DFT results

1. Hf₃VAl₂C₂ (space group P3m1, No. 156), neutral Al monovacancy (next to 6 Al and 6 Hf), 32-atom cell, μi = μi(pure element): MS0 (remark: doubtful: it includes the strain energy of another functional's geometry) formation energy 2.97 eV
2. LiCrSe₂(112̄0) slab (space group P3̄m1, No. 164), 10.9 Å thick layer: MS0 (remark: doubtful: it includes the strain energy of another functional's geometry) surface energy 0.83 J/m2
3. tetragonal Fe2B (space group I4/mcm), Ga substituting for Fe, 1 in 16: HSE density of states within about 0.4 eV of the Fermi level 0.279 states/eV per atom, spin polarisation near the Fermi level -14.88 %, net spin moment of the cell 38.76 μB, largest spin moment on one atom 2.909 μB
4. Ir3Si (space group I4/mcm): r²SCAN formation energy -0.39 eV/atom [measured: formation enthalpy -36.7 kcal/mol (298 K)]
5. Fe3Ni5 (space group Cmmm): optPBE-vdW density of states within about 0.4 eV of the Fermi level 0.890 states/eV per atom, spin polarisation near the Fermi level -49.04 %, largest spin moment on one atom 2.671 μB
6. CaScSe₂(101̄0) slab (space group R3̄m, No. 166), 4.5 Å thick layer: r²SCAN density of states within about 0.2 eV of the Fermi level 0.643 states/eV per atom
7. NaBaHgBi(110) slab (space group F4̄3m, No. 216), 5.7 Å thick layer: HSE calculated smallest direct gap 1.476 eV
8. GeTe (space group P2₁, No. 4): MACE-MPA-0+D3(BJ) (machine-learned potential) (remark: doubtful: this method may have relaxed the cell to another structure than the given one) bulk modulus 26 GPa [measured: GeTe (R3m): bulk modulus 36.7 GPa (resonant ultrasound spectroscopy at room temperature)]
9. Ti₂NbRu₆Al₃ (space group P3̄m1, No. 164): GGA-PBEsol density of states within about 0.4 eV of the Fermi level 0.704 states/eV per atom, shear modulus (Hill average) 103.2 GPa, Young's modulus (Hill average) 270.0 GPa, elastic constant C11 373.9 GPa, elastic constant C12 166.5 GPa, elastic constant C13 164.3 GPa
10. SiSe₂ (space group P2₁/c, No. 14), Ir at the Si position (site 2 of 2), substitution level 1/8: DFT-LDA (remark: doubtful: it includes the strain energy of another functional's geometry) substitution energy 2.60 eV
11. RhCo₆Ni₂Al₃ (space group Fmmm, No. 69), neutral N in an interstitial position, 36-atom cell, μi = μi(pure element): GGA-PBEsol (remark: doubtful: it relaxed to a cell whose proportions differ from the given one's by over 8%) formation energy -0.54 eV
12. Pd₃Au₄Cu(010) slab (space group C2/m, No. 12), 10.0 Å thick layer: DFT-LDA (remark: doubtful) density of states within about 0.2 eV of the Fermi level 0.431 states/eV per atom
13. Sc₃RhAl₃Sn₂(101̄0) slab (space group P6̄2m, No. 189), 18.0 Å thick layer: r2SCAN-L work function 3.71 eV
14. Ni₂Cu₇ (space group P6̄2m, No. 189), Pd at the Cu position (13-fold site), with 14.3% palladium: WC density of states within about 0.4 eV of the Fermi level 0.768 states/eV per atom
15. AcLaS4 (space group Cm): GGA-PBEsol lowest optical phonon at the zone centre (negative if imaginary) 63.85 cm⁻¹
16. Mg₃Pd₄Sb (space group R3̄m, No. 166), As at the Sb position, substitution level 1/4: BEEF-vdW density of states within about 0.4 eV of the Fermi level 0.316 states/eV per atom